DFT results

When Ni₃Zn₃In₂ [Pmm2] is calculated with vdW-DF-cx, the V/N is 14.3 Å³ per atom. We ran PET-OMat-S (machine-learned potential) on B₄N₃Sb [Cm] and found that its V/N is 11.1 Å³ per atom. When CaCdC2O6 [R-3] (+1.5% biaxial strain in the (10-10) plane) is calculated with DFT-PBEsol, the V/N is 12.0 Å³ per atom. When Na2Te [Fm-3m] is calculated with DFT-PBEsol, the V/N is 31.8 Å³ per atom. When it is measured, the volume is 32.42 Å³/atom (diffraction).